{"compound": "SeO2", "space_group": "Fdd2", "method": "GGA-PBEsol", "remark": "without LO-TO splitting", "highest zone-center phonon [cm⁻¹]": 805}
{"compound": "Ba2MgSe2I2", "space_group": "I4/mmm", "system": "on the lattice of Ba2MgS2I2", "method": "DD-RSH-CAM+SOC", "theoretical band gap [eV]": 2.95}
{"compound": "ordered W0.75Mo0.25C", "space_group": "Amm2", "method": "BEEF-vdW", "formation energy [eV per atom]": -0.17}
{"compound": "YRuSi", "space_group": "P4/nmm", "method": "GGA-PBEsol", "bulk modulus [GPa]": 113}
{"compound": "Cs2Hg3Ti2S8", "space_group": "P-1", "method": "HSE06 hybrid DFT", "formation energy [eV per atom]": -1.00}
{"compound": "CuBS2", "space_group": "P2_1", "method": "DFT-LDA", "formation energy [eV per atom]": -0.41}
{"compound": "KLiTlSb", "space_group": "R3m", "method": "GGA-PBEsol", "theoretical band gap [eV]": 0.20}
{"compound": "Gd3RbTl2S6", "space_group": "C2/m", "method": "HSE06 hybrid DFT", "electron effective mass [electron masses]": 0.68}
{"compound": "Zr2S3Te", "space_group": "P3m1", "method": "r2SCAN+D3(BJ)", "density [g/cm³]": 4.553, "mean distance to the nearest neighbour [Å]": 2.618, "lattice constant a [Å]": 3.741, "lattice constant c [Å]": 12.22, "mean distance from the Zr site to its 6 nearest neighbours [Å]": 2.649}
{"compound": "ScAlWO6", "space_group": "P-31c", "method": "GGA-PBEsol", "hole mass (harmonic mean over directions) [m_e]": 2.039, "shear modulus (Hill average) [GPa]": 92.14, "Young's modulus (Hill average) [GPa]": 236.7, "elastic constant C11 [GPa]": 354.1, "elastic constant C12 [GPa]": 149.5}
{"compound": "CdZnGe2Bi4", "space_group": "I-4", "method": "GGA-PBEsol", "lowest optical phonon at the zone centre (negative if imaginary) [cm⁻¹]": 17.45}
{"compound": "SrCa5O6", "space_group": "C2/m", "system": "-1.5% biaxial strain in the (001) plane, other dimensions held", "method": "GGA-PBEsol", "static dielectric constant": 15.9}
{"compound": "K3Sb", "space_group": "P63/mmc", "method": "DFT-LDA", "volume [Å³ per atom]": 39.0, "experiment": "volume 42.02 Å³/atom (diffraction)"}
{"compound": "NbTiC", "space_group": "P4/nmm", "method": "r2SCAN meta-GGA", "remark": "doubtful", "phonon-limited resistivity at 300 K [μΩ cm]": 40.3}
{"compound": "Cu3Ti-type Cu3Sn", "system": "-0.8% biaxial strain in the (001) plane", "method": "GGA-PBEsol", "remark": "without LO-TO splitting", "highest zone-center phonon [cm⁻¹]": 230}
{"compound": "K3P", "space_group": "P6/mmm", "method": "PET-OMat-S (machine-learned potential)", "formation energy [eV per atom]": -0.19}
{"compound": "SrCaPt2Ga", "space_group": "Imm2", "system": "-1.5% biaxial strain in the (010) plane", "method": "HSEsol", "density of states within about 0.2 eV of the Fermi level [states/eV per atom]": 0.275, "energy relative to the unstrained cell [meV/atom]": 4.929, "mean in-plane stress, positive in tension [GPa]": -2.448}
{"compound": "Cd2STe", "space_group": "I-42d", "method": "PET-OMAD-S (machine-learned potential)", "volume [Å³ per atom]": 29.1}
{"compound": "In4B2N4AsP", "space_group": "Cm", "system": "on the lattice of Ga4B2N4AsP", "method": "r2SCAN meta-GGA", "mean distance to the nearest neighbour [Å]": 1.750, "mean distance from the In site to its 3 nearest neighbours [Å]": 2.051}
{"compound": "chalcostibite CuSbS2", "system": "+1% uniaxial strain along [001]", "method": "r2SCAN meta-GGA", "theoretical band gap [eV]": 0.99, "experiment": "unstrained CuSbS2 (Pnma): band gap 1.5 eV (approximate)"}
{"compound": "Cd2SnGeP4", "space_group": "I-4", "system": "+3.6% biaxial strain in the (100) plane, other dimensions held", "method": "r2SCAN meta-GGA", "energy relative to the unstrained cell [meV/atom]": 27.40, "mean in-plane stress, positive in tension [GPa]": 4.696}
{"compound": "Ti3HfAl2C2", "space_group": "P3m1", "method": "r2SCAN meta-GGA", "density of states within about 0.2 eV of the Fermi level [states/eV per atom]": 0.317}
{"compound": "Sr2Al3Ge", "space_group": "R-3m", "method": "OFR2", "density of states within about 0.2 eV of the Fermi level [states/eV per atom]": 0.422}
{"compound": "VCu2Zn", "space_group": "P4/mmm", "method": "MACE-MPA-0 (machine-learned potential)", "remark": "without LO-TO splitting", "highest zone-center phonon [cm⁻¹]": 244}